First-principles data

Calculations on TiMoCN (P3m1) (uniaxial strain ∥ [1-100]: +1%) with AM05 yield a cell volume per atom of 10.1 Å³/atom.

Calculations on ScBN2 (P4/mmm) with DFT (PBEsol) yield a cell volume per atom of 9.1 Å³/atom.

Calculations on PdTe2 (palladium ditelluride) (Pa-3) with DFT-LDA yield a cell volume per atom of 23.2 Å³/atom. In the lab, PdTe2 (P-3m1) shows a volume of 23.90 Å³/atom (113 K, diffraction).

With PET-OMat-S (machine-learned potential), we obtain for Pt2MnGa (Fm-3m) a cell volume per atom of 15.0 Å³/atom.

Calculations on ScTaO4 (scandium tantalate) (P-4m2) with MACE-MPA-0+D3(BJ) (machine-learned potential) yield a cell volume per atom of 10.5 Å³/atom.

With DFT (PBEsol), we obtain for TiNbGeSi3 (C2) (uniaxial strain ∥ [100]: +1%) a cell volume per atom of 14.6 Å³/atom.

Calculations on Au3Bi (Pmmn) with DFT (PBEsol) yield a cell volume per atom of 20.3 Å³/atom.

With MACE-MPA-0+D3(BJ) (machine-learned potential), we obtain for ordered Cd0.4Zn0.6S0.6Se0.4 (R3m) (uniaxial strain ∥ [0001]: +1.5%) a cell volume per atom of 23.2 Å³/atom.

With rev-vdW-DF2, we obtain for ordered W0.5Mo0.5SSe (P-6m2) a cell volume per atom of 19.3 Å³/atom.

Calculations on rhombohedral antimony (biaxially strained by -2.25% in the (10-10) plane) with DFT (PBEsol) yield a cell volume per atom of 29.1 Å³/atom. Experiment gives unstrained Sb (R-3m) a volume of 30.21 Å³/atom (299 K, diffraction).

With MACE-MPA-0 (machine-learned potential), we obtain for LiNiOS (R3m) (at 4 GPa) a cell volume per atom of 11.4 Å³/atom.

With SevenNet-l3i5 (machine-learned potential), we obtain for MnRhGe (P-62m) (uniaxial strain ∥ [1-100]: -1%) a cell volume per atom of 14.9 Å³/atom. In the lab, unstrained MnRhGe (Ima2) shows a volume of 14.71 Å³/atom (diffraction).